Compound & Space group & Case & measured & Functional & Remark & Volume [Å³ per atom] \\
\hline
Ba2Mg4AlSn3 & P-4m2 & - & - & PBEsol & - & 28 \\
Zr6SiP2 & P-62m & - & - & r2SCAN+SOC & - & 19 \\
Cr4Zn2CP & P-3m1 & - & - & HSE06 & doubtful: it relaxed to a cell whose proportions differ from the given one's by over 8% & 14 \\
Cs3NaTe4 & Immm & [001] axis strained uniaxially by -0.8% & - & r2SCAN & - & 50 \\
zinc sulfide & Cmcm & - & ZnS (8-layer polytype, P63mc): volume 19.71 Å³/atom (diffraction) & r2SCAN+rVV10 & - & 18 \\
Nb2TaSiGe5 & C2 & - & - & HSE06 & - & 16 \\
In3B2As5 & Imm2 & (100)-plane biaxial strain: +1.5% & - & PBEsol & - & 22 \\
W2SSe2Te & P3m1 & (0001)-plane biaxial strain: -0.8% & - & HSE06+D3 & - & 20 \\